Crystal & Space group & System & Theory & Remark & Result & experiment \\
\hline
body-centered tetragonal zinc oxide & - & +0.8% uniaxial strain along [001] & r2SCAN & - & avg. transverse strain ε_T -0.361 % & - \\
Ru4Nb5Hf3 & I4/mmm, tetragonal & -1% uniaxial strain along [001] & vdW-DF & - & calculated band-gap energy 0.00 eV & - \\
PtMn3 & P63/mmc, hexagonal & - & HSE06 & doubtful: a missing or small moment may come from starting with too little spin, or none & atomic volume 11.4 A^3/atom & PtMn3 (Pm-3m): volume 14.08 Å³/atom (diffraction) \\
NiRhSi2 & P4mm, tetragonal & - & SevenNet-l3i5 (machine-learned potential) & doubtful: it relaxed to a cell whose proportions differ from the given one's by over 8% & Hill shear modulus 44.03 GPa; VRH-averaged elastic modulus E 121.4 GPa; second-order elastic constant C11 219.0 GPa; second-order elastic constant C12 208.5 GPa; second-order elastic constant C13 113.2 GPa; second-order elastic constant C33 214.5 GPa & - \\
RuCrTa2 & Fm-3m, cubic & - & LAK & - & mean density of states in a window of roughly ±0.2 eV centred on E_F 0.208 states/eV per atom; mean Fermi velocity ⟨v_F⟩ 4.123 10⁵ m/s & - \\
YAgMgCa & F-43m, cubic & +1.2% uniaxial strain along [110] & PBEsol & without LO-TO splitting & ω_max(Γ) 229 cm⁻¹ & - \\
LiScI4 & P2/m & - & rVV10 & - & bulk modulus 18 GPa & - \\
Al7N2P4As & R3m, rhombohedral & - & AM05 & doubtful: it includes the strain energy of another functional's geometry & ΔE_f -0.51 eV per atom & - \\
InAl3P3Bi & P3m1, trigonal & at 1.5 GPa & r2SCAN & - & atomic volume 23.9 A^3/atom & - \\
CsBiSTe & R3m & - & SevenNet-l3i5 (machine-learned potential) & - & atomic volume 36.7 A^3/atom & - \\
CaK2Cl4 & C2/m, monoclinic & +1% biaxial strain in the (010) plane & PBEsol & - & strain energy 0.652 meV/atom; average in-plane stress (tensile positive) 0.363 GPa & - \\
LaRbO2 & P63/mmc, hexagonal & - & MACE-MPA-0 (machine-learned potential) & - & atomic volume 20.2 A^3/atom & LaRbO2 (R-3m): volume 19.82 Å³/atom (diffraction) \\